Simulation summary

[PBE] ordered Cd0.5Zn0.5S0.5Se0.5 (space group P3m1, #156), (11-20) slab, 4.1 Å thick film: ionization energy = 6.11 eV
[PBEsol] ZnGa2O4 (space group I41/amd), Mn substituting for Zn, 1 in 4: substitution energy = 0.50 eV
[PBEsol] C15 ZrMo2 (space group Fd-3m), neutral Mo vacancy, 24-atom cell: density of states within about 0.4 eV of the Fermi level = 0.859 states/eV per atom
[PBE] orthorhombic MnP: density of states within about 0.2 eV of the Fermi level = 0.529 states/eV per atom, spin polarisation near the Fermi level = -48.76 %, largest spin moment on one atom = 1.481 μB; vs measured: ordered moment 1.3 μB (for Mn)
[PBE] ordered GeS0.5Se0.5, neutral antisite Se on the Ge sublattice (Se_{Ge}) (next to 1 S and 2 Se) in a sheet, 32-atom host supercell, chemical potentials taken from the elemental phases (remark: doubtful): formation energy = 1.53 eV
[PW91] Li2HCl (space group R-3m, #166), (11-20) slab, 8.3 Å thick film: calculated smallest direct gap = 3.596 eV
[LDA] Ag (space group R-3m, #166): density of states within about 0.2 eV of the Fermi level = 0.281 states/eV per atom, mean Fermi velocity = 13.10 10⁵ m/s
[PBE+D3(BJ)] SnSSe (space group P-3m1, #164), two-dimensional crystal, 2L: cleavage energy = 0.36 J/m²
[PBEsol] Ga5AlN5P (space group R3, #146), neutral N vacancy (V_{N}) (site 3 of 3), 24-atom host supercell (remark: doubtful): net spin moment of the cell = 0.114 μB, largest spin moment on one atom = 0.014 μB
[PBEsol] NbNi3 (space group Pmmn, #59), neutral Ni vacancy (V_{Ni}) (site 2 of 2), 32-atom host supercell: mean outward shift of the defect site's first shell of neighbours = -0.022 Å, largest shift of a host atom = 0.091 Å
[HSE06@PBE] rock-salt LiBr (space group Fm-3m): calculated band gap = 6.29 eV; vs measured: optical gap 7.2 eV (lowest absorption peak)
[LDA] 2H-PbI2 (space group P-3m1, #164), two-dimensional crystal, 1 monolayer: cleavage energy = 0.17 J/m²